Calculated properties

When a neutral O vacancy in Sr6Sn2O (P21/c) (36-atom cell) is calculated with AM05, the net spin moment of the cell is 0.000 μB and the largest spin moment on one atom is 0.000 μB.

We ran HSE on a Ga substitutional on In in pyrochlore-type In₂Si₂O₇ (1 out of 8) (remark: doubtful: it includes the strain energy of another functional's geometry) and found that its substitution energy is -0.50 eV.

We ran Tersoff (force field) on the Si₅C₃ (112̄0) surface (P3m1) (slab thickness = 4.8 Å) and found that its surface energy is 1.64 J/m².

We ran HSE on a (112̄0) surface slab of BaMoF₆ (thickness t ≈ 11 Å (ordered-cell indices), Br substitution at the outermost F sites) and found that its largest spin moment on one atom is 1.740 μB.

We ran r²SCAN on WMo2Cr (P4mm) and found that its lattice constant a is 3.086 Å and its lattice constant c is 6.171 Å.

When Sr₃Nb₄O₁₂ (Im3̄) is calculated with optB88-vdW, the density of states within about 0.4 eV of the Fermi level is 0.172 states/eV per atom.

We ran GGA-PBEsol on an As substitutional on Nb in Nb₃S₄ (P6₃/m) (1 out of 12) and found that its density of states within about 0.4 eV of the Fermi level is 0.415 states/eV per atom.

When Br substituting for Se in RbLaSe2 (R-3m) (3.12% Br) is calculated with r²SCAN, the lattice constant a is 4.462 Å, the lattice constant c is 23.84 Å, the mean distance from the doped site to its 3 nearest neighbours is 3.235 Å and the change in volume per atom is -0.160 %.

We ran r²SCAN on a neutral Mg vacancy in Mg2Ir2Si (P4/mbm) (40-atom cell) and found that its mean outward shift of the defect site's first shell of neighbours is -0.025 Å and its largest shift of a host atom is 0.227 Å.

When Ta₄WMn₅ (P4/mmm) is calculated with GGA-PBEsol, the volume is 13.7 Å³ per atom.

We ran r²SCAN on TaPd₂Au₆ (C2/m) and found that its formation energy is -0.13 eV per atom.

We ran GGA-PBEsol on tetragonal BaTiO₃ (P4mm) and found that its lattice constant a is 3.955 Å and its lattice constant c is 4.044 Å. In experiments on it, a = 3.994, c = 4.038 Å (tetragonal perovskite, 298 K).

We ran AM05 on InGa₂BP₄ (Pm) (remark: doubtful: it includes the strain energy of another functional's geometry) and found that its formation energy is -0.19 eV per atom.

When a Ge substitutional on Al (next to 6 Al and 6 Nb) in Nb₃Al₅ (P4/mmm) (1 out of 20) is calculated with GGA-PBEsol, the density of states within about 0.4 eV of the Fermi level is 0.466 states/eV per atom.

We ran r²SCAN+SOC on a neutral Ga monovacancy (site 1 of 3) in Sc₄PdGa₃ (Pmm2) (32 atoms/cell) and found that its density of states within about 0.4 eV of the Fermi level is 0.735 states/eV per atom.

When the LaCu₂InO₄ (112̄0) surface (P3̄m1) (slab thickness = 5.4 Å) is calculated with MACE-MPA-0 (machine-learned potential), the surface energy is 0.69 J/m².

We ran HSE on Mn₈GaGe₃ (Amm2) and found that its calculated band gap is 0.00 eV.

We ran SevenNet-0 (machine-learned potential) on Ba₂Ag₂CoO₂Se₂ (I4/mmm) and found that its volume is 20.6 Å³ per atom. Experiment gives it a volume of 19.85 Å³/atom (298 K, diffraction).

When SiS₂ (P2₁/c) is calculated with r²SCAN, the electron effective mass is 0.57 electron masses.

When a Nb substitutional on Ti in δ′-Ti₂N (I4₁/amd) (5% Nb-doped) is calculated with r²SCAN, the density of states within about 0.4 eV of the Fermi level is 0.466 states/eV per atom.

We ran GGA-PBEsol on Mg₂Si₃O₈ (C2/m) and found that its formation energy is -2.81 eV per atom.

We ran r²SCAN+SOC on Y₂Au₂Zn₂Hg (C2/m) (remark: doubtful: it includes the strain energy of another functional's geometry) and found that its energy of mixing from Y2Au2Zn3 and Y2Au2Hg3 in the C2/m structure is -20.09 meV/atom.

We ran HISS on Pu₂O₂S (P3̄m1) and found that its calculated band gap is 1.23 eV.

When the α-Li₂O (311) surface (slab thickness = 9.7 Å) is calculated with HSE, the surface energy is 1.59 J/m².